| compound | symmetry | case | method | result | observed |
|---|---|---|---|---|---|
| CaCrF5 | No. 15 | - | r2SCAN | volume 14 Å³/atom | volume = 14.11 Å³/atom (diffraction) |
| Li2MnOS | I212121 | - | a test of r²SCAN's magnetic order (no splitting calculated) | mean altermagnetic splitting in HSE06 0.000 eV | - |
| magnesium monosulfide | No. 136 | - | r2SCAN | density 1.98 g/cm³; energy above competing phases 51 meV/atom; cohesive energy 3.96 eV/atom | MgS (Fm-3m): cohesive energy = 739 kJ/mol (heats of formation); MgS (cubic, Fm-3m): density = 2.68 g/cm³ (298 K) |
| Cu2Be7Te8 | No. 115 | - | HSE06 | calculated least direct gap 2.03 eV | - |
| sodium hexafluorohafnate(IV) | No. 189 | - | r2SCAN | energy of formation -3.6 eV/atom | - |
| Bi2ReO6F | No. 9 | - | r²SCAN+rVV10 | volume 14 Å³/atom | - |
| SrLa2I6 | No. 69 | - | r²SCAN+rVV10 | energy of formation -1.7 eV/atom | - |
| magnesium aluminium hydride | No. 1 | no spin | vdW-DF-cx | energy of formation 0.0 eV/atom | MgAl2H8 (P-3m1): formation enthalpy = -70.6 kJ/mol (at 298.15 K) |